Simulation summary

Formula; Space group; Case; Method; Remark; Result; lab value
NbVC; P3m1; -; PBE; -; "density 6.851 g/cm3; average nearest-neighbour interatomic distance 2.095 angstrom; a 3.027 angstrom; lattice parameter c 4.760 angstrom; mean distance between the niobium site and the 3 closest atoms 2.183 angstrom"; -
yttrium scandium aluminum nitride YScAlN3; Imm2, #44; -; PBE; -; directional harmonic mean hole mass ⟨1/m_h*⟩⁻¹ 0.381 mₑ; -
intermetallic VReIr6; P-6m2, #187; +1.5% biaxial strain in the (10-10) plane; PBE; -; volume 14.6 Å³/atom; -
sphalerite-type CdSe; -; at 4 GPa; Stillinger-Weber (force field); -; volume 25.9 Å³/atom; CdSe (P63mc) at ambient pressure: volume = 28.05 Å³/atom (diffraction)
ordered W0.75Mo0.25Si2; C2/m, #12; -3% biaxial strain in the (010) plane; PBEsol; -; "density of states N(E) averaged over approximately E_F ± 0.4 eV 0.102 states/eV per atom; E_strain 49.70 meV per atom; mean biaxial stress (tension positive) -21.19 GPa"; -
tantalum sulfide TaS2; -; 2D sheet, +0.75% biaxial strain in its plane; PBEsol; without LO-TO splitting; highest phonon wavenumber at q = 0 (without LO–TO splitting) 391 cm-1; -
TaW7; Cmmm; -; MACE-MPA-0 (machine-learned potential); -; ΔE_f -0.03 eV atom⁻¹; -
cubic perovskite YAlO3; -; -; PBE; -; volume 10.3 Å³/atom; YAlO3 (P63/mmc): volume = 12.34 Å³/atom (diffraction)